Compound; Space group; System; Method; Remark; Calculated band gap [eV]; expt.
KScS2; No. 194; -; DD-PBE0; -; 3.16; -
YHfPt2; P4/mmm; -; HSE12s; -; 0.00; -
rocksalt NiO; -; (001) plane strained biaxially by +1.6%; PBEsol; not the ground state; 0.00; unstrained NiO (rocksalt (cubic), Fm-3m): band gap 4.0 eV
BaCaMnO4; No. 107; +1% strain applied along the [001] axis; r2SCANh; -; 1.84; -
MnFePtNi; No. 47; pressurized to 4.5 GPa; LDA; -; 0.00; -
MgZn5S3Te3; No. 156; -; HSE06; -; 1.17; -
In3Al4As4P3; No. 160; -; HSE06; -; 1.47; -
WS2; P-6m2; -0.75% biaxial strain in the (0001) plane; HSE06+D3; -; 1.81; WS2 (P-6m2): optical gap 2.01 eV (film, 1 layer, A exciton absorption peak)
CuCrO2; No. 194; -; M11; -; 8.90; CuCrO2 (R-3m): band gap 3.2 eV
Ru3GaGe2; P6/mmm; -; HSE06; -; 0.00; -
C18Cl12; C2/c; -; rVV10; -; 1.86; -
SrTiP2O8; P-3m1; -; HSE06; -; 3.97; SrTiP2O8 (phase not stated): optical gap 3.6 eV (UV absorption edge, UV-Vis absorption)
ordered BaZn0.5Hg0.5O2; No. 10; -; M06; -; 4.49; -
In3AlN2As2; Pm; -; HSE06; -; 0.00; -
PbZrO3; No. 38; -1.5% strain applied along the [001] axis; DD-r2SCANH; -; 4.24; -
Li2MgY3S6; No. 12; under +2.25% shear between [001] and [010]; HSE06; -; 0.00; -
Sc7Ni2Te2; No. 44; -3% strain applied along the [100] axis; r2SCAN; -; 0.00; -
HfTiPt9In; No. 139; -; HSE06; -; 0.00; -
TaMo3S4Te4; No. 6; -; optPBE-vdW; -; 0.00; -
Pb3SnSe3Te; No. 38; (001) plane strained biaxially by -3%; HSE06; -; 0.00; -
Hf4GaS8; No. 216; using the Ti4GaS8 cell parameters; MS0; -; 0.00; -
CdSn5O6; -; 2D sheet; LDA; -; 1.77; -
Mo3Al3Co2; Pmm2; -; PBEsol+DMFT; -; 0.00; -
RbCdCl2Br; No. 123; -; r2SCAN+SOC; -; 1.98; -